Calculated properties

Cu2CdSnSe3Te in Cm, -1.5% isotropic strain within the (010) plane by BEEF-vdW -> V/N 27 Å³/atom
Ga2TeSSe in Cc by LAK (remark: doubtful: it includes the strain energy of another functional's geometry) -> enthalpy of formation -0.6 eV per atom
In2Ga2AsSb3 in Pmm2 by SG4 -> Voigt–Reuss–Hill shear modulus 23.56 GPa, polycrystalline Young's modulus (Hill) 61.10 GPa, VRH Poisson's ratio 0.297, Vickers hardness predicted by an empirical model 3.557 GPa, v_L (polycrystal) 3.805 km/s, isotropic aggregate V_S 2.045 km/s
SbScSe2Te in Cm by SevenNet-l3i5+D3(BJ) (machine-learned potential) -> enthalpy of formation -0.9 eV per atom
RbK2H3 in Immm by PET-MAD-S 1.6 (machine-learned potential) -> Voigt–Reuss–Hill shear modulus 6.04 GPa, polycrystalline Young's modulus (Hill) 15.46 GPa, VRH Poisson's ratio 0.280, v_L (polycrystal) 3.280 km/s, isotropic aggregate V_S 1.812 km/s, Θ_D (elastic) 205.4 K
chalcopyrite copper aluminum sulfide by r2SCAN meta-GGA (remark: without LO-TO splitting) -> highest-frequency Γ mode without LO–TO splitting 442 cm⁻¹ [observed: highest zone-centre phonon = 446 cm⁻¹ (single crystal, 300 K, Raman scattering)]
ZrMoNi2Ge4 in P4mm by r2SCAN+rVV10 -> V/N 15 Å³/atom
CdSc3Ag2 in P4/mmm by DFT (PBEsol) (remark: without LO-TO splitting) -> highest-frequency Γ mode without LO–TO splitting 216 cm⁻¹
ZrCdZn2 in F-43m by rSCAN -> D(E) averaged from about 0.2 eV below to about 0.2 eV above E_F 0.364 states/eV per atom, Fermi-surface average of v_F 5.123 10⁵ m/s
Pb3Sn3Se2Te4 in C2/m, -3% isotropic strain within the (010) plane by r2SCAN meta-GGA -> calculated energy gap 0.0 eV
Ti2CN4 in P-3m1 by GW (G0W0 from r2SCAN) -> calculated energy gap 1.8 eV
CuAlSnSe4 in I-4, +1% isotropic strain within the (001) plane by LAK -> V/N 27 Å³/atom
cubic trihafnium tetranitride in I-43d, +1.5% [110] uniaxial strain by HSE06 hybrid DFT -> ρ 13.00 g/cc, mean nearest-neighbour distance 2.187 Å, min. Hf–1NN distance 2.183 Å, longest Hf–X distance (X = first-shell neighbor) 2.524 Å, avg. transverse strain ε_T -0.379 % [observed: unstrained Hf3N4 (cubic (c-Hf3N4), I-43d): density = 13.06 g/cm³]
CuC2N3 in Cmcm by r2SCAN+D3(BJ) (remark: doubtful) -> enthalpy of formation 0.3 eV per atom
BaMgAl3 in I-4m2, -1% uniaxial strain along [100] by DFT (PBEsol) -> calculated energy gap 0.0 eV
wurtz-stannite Cu2CdSiSe4, -1% [100] uniaxial strain by DD-PBE0 -> calculated energy gap 1.3 eV
W2ZnSi3 in P4mm by SCAN -> enthalpy of formation 0.0 eV per atom
MnCo2Pd in P4mm, under 6 GPa pressure by PBEsol+DMFT -> largest lasting magnetic moment of any d shell in the paramagnetic regime 3.678 μ_B, instantaneous d-shell moment (maximum over sites) 3.812 μ_B
Sr3Sc2Au2O5Se2 in I4/mmm by MACE-MPA-0 (machine-learned potential) -> V/N 17 Å³/atom
InAsO4 (indium(III) arsenate) in I-4 by HSE06 hybrid DFT -> ρ 3.537 g/cc, mean nearest-neighbour distance 1.744 Å, cell length a 5.505 Å, In-site bond length averaged over the 4 nearest neighbours 2.034 Å
MgCd2ZnSSe3 in Pm by DFT (PBEsol) -> conduction-band effective mass 0.11 m_e
TiAuZn2 in F-43m by r2SCAN meta-GGA -> V/N 15 Å³/atom
Zn3SeC3 in P-6m2 by optB88-vdW -> enthalpy of formation 0.7 eV per atom
K2Na2OSe in P4mm by HSE06 hybrid DFT -> calculated energy gap 2.8 eV
CaLaAgGa in F-43m by PET-OMat-S (machine-learned potential) -> softest optical mode frequency at q = 0 (negative if unstable) 74.38 cm⁻¹
AlPbP in R3m by SevenNet-0 (machine-learned potential) -> c44 8.29 GPa, VRH Poisson's ratio 0.379, v_L (polycrystal) 3.551 km/s, isotropic aggregate V_S 1.569 km/s, Θ_D (elastic) 178.0 K
Ga2Al3P2Sb3 in R3m, under 1.5 GPa pressure by DFT (PBEsol) -> softest optical mode frequency at q = 0 (negative if unstable) 34.32 cm⁻¹
Ga4P3Bi in P-43m by r2SCAN50 -> calculated energy gap 2.6 eV
1T-vanadium(IV) selenide in P-3m1, (0001)-plane biaxial strain: +1.6%, cell clamped out of plane by rVV10 (remark: without LO-TO splitting) -> highest-frequency Γ mode without LO–TO splitting 291 cm⁻¹
Ba2SrNa in P4mm by r2SCAN meta-GGA (remark: doubtful) -> Drude ħω_p (c-axis component) 1.565 eV
ZrWCoSi2 in I-4m2, -3% isotropic strain within the (110) plane by DFT (PBEsol) -> calculated energy gap 0.0 eV
TaPt2 in Cmcm by HSE06 hybrid DFT (remark: without LO-TO splitting) -> highest-frequency Γ mode without LO–TO splitting 185 cm⁻¹